| Compound | Symmetry | System | experimental value | Functional | Cell volume per atom [Å^3/atom] |
|---|---|---|---|---|---|
| CuAu-ordered GaSb₀.₅As₀.₅ | - | - | - | RPBE+SOC | 27.7 |
| rammelsbergite (NiAs2) | Pnnm | +1.6% biaxial strain in the (001) plane | unstrained NiAs2 (Pnnm): volume = 16.29 Å³/atom (diffraction) | r2SCAN meta-GGA | 16.5 |
| Tl₄O₃ | P2₁/m | - | - | PBE+D3(BJ) | 19.9 |
| hexagonal WN | P6̄m2 | ε_biax = -0.5% in the (112̄0) plane | unstrained WN (P-6m2): volume = 10.23 Å³/atom (diffraction) | revPBE | 10.4 |
| CuPt-ordered In₀.₅Al₀.₅P | - | - | - | GFN1-xTB (tight binding) | 23.8 |
| SnZnTe₂ | P4̄m2 | - | - | DFT (PBEsol) | 35.1 |
| wurtzite InN | P6₃mc | - | volume = 15.39 Å³/atom (diffraction) | DFT-LDA | 15.1 |
| MnP-type CrP | Pnma | +1.5% biaxial strain in the (001) plane | unstrained CrP (Pnma): volume = 12.47 Å³/atom (diffraction) | DFT (PBEsol) | 12.0 |